DFT results

At the r²SCAN+U level, BaNi2O8P2 in #148 shows a magnetic moment of 0.00 Bohr magnetons per atom. At the r²SCAN level, AlCu in #146 shows a magnetic moment of 0.00 Bohr magnetons per atom. At the r²SCAN+rVV10 level, barium hydroxide (Ba(OH)2) in #107 shows a formation energy from the elements of -1.89 eV per atom. Measurements on Ba(OH)2 (phase not stated) find a formation enthalpy of -946.4 kJ/mol (298 K). According to LDA, B2 NiAl in Pm-3m (compare: mixture) has a calculated E_g (LDA) of 0.00 eV. In the lab, it shows a band gap of 0 eV (CsCl structure, metallic, no gap). According to r²SCAN, BaBe4O5 in #63 has a magnetic moment of 0.00 Bohr magnetons per atom. At the r²SCAN+rVV10 level, orthorhombic CsPbBr3 in Pnma shows a calculated smallest direct gap of 3.67 eV. According to r²SCAN, Ba3(ClO4)2Cl4 in Imm2 has a crystal density of 3.64 g cm⁻³, an energy above the convex hull of competing phases of 42 meV atom⁻¹ and a cohesive energy of 3.69 eV per atom. At the PBE level, CrMoO4 in #12 shows a magnetic moment of 0.00 Bohr magnetons per atom. At the HSE06 level, cesium tin iodide (CsSnI3) in #12 shows a calculated smallest direct gap of 2.69 eV. According to r²SCAN, Cl2KRb in #225 has a V/N of 28.7 Å³ per atom. At the PBEsol ΔSCF, scaled to measurement level, M-type lutetium tantalate in #15 shows an estimated position of the lowest-energy 4f–5d absorption of trivalent cerium of 3.07 eV. At the PBE0 level, Ba3C6Mg2O16 in #2 shows a formation energy from the elements of -2.14 eV per atom. At the r²SCAN level, Cu2O4Th in #88 shows a crystal density of 8.44 g cm⁻³, an energy above the convex hull of competing phases of 80 meV atom⁻¹ and a cohesive energy of 5.74 eV per atom. At the r²SCAN+U+rVV10 level, Cl5CrK3 in #63 shows a calculated band gap of 1.19 eV. At the r²SCAN level, La2O9Ti3 in #123 (remark: the crystal is unstable) shows a −ΔE_rxn with Si(s) of 1.11 eV per Si atom. At the an optimally tuned hybrid with spin-orbit coupling level, GeO5Pb3 in #1 shows a calculated band gap of 3.47 eV. At the r²SCAN level, barium zincate (BaZnO2) in #62 shows a formation energy from the elements of -2.21 eV per atom. According to r²SCAN, Au2Nb2W in #139 has a crystal density of 14.77 g cm⁻³, an energy above the convex hull of competing phases of 13 meV atom⁻¹, a cohesive energy of 5.67 eV per atom and a N(E_F) of 0.51 per eV per atom. According to r²SCAN, O12Si3SnZr2 in #141 has a crystal density of 4.91 g cm⁻³, an energy above the convex hull of competing phases of 49 meV atom⁻¹ and a cohesive energy of 6.53 eV per atom. At the r²SCAN level, K2S2Zn in #72 shows a crystal density of 2.63 g cm⁻³, an energy above the convex hull of competing phases of -48 meV atom⁻¹ and a cohesive energy of 3.09 eV per atom. At the r²SCAN level, La3Mg4Cd4 in R-3m shows a magnetic moment of 0.00 Bohr magnetons per atom. At the r²SCAN+rVV10 level, BaIn2P2 in #11 shows a crystal density of 5.23 g cm⁻³, an energy above the convex hull of competing phases of -15 meV atom⁻¹ and a cohesive energy of 3.69 eV per atom. At the r²SCAN+U level, CaCr2F10 in #5 shows a magnetic moment of 0.00 Bohr magnetons per atom. At the r²SCAN level, Pd2V in #71 shows a magnetic moment of 0.00 Bohr magnetons per atom.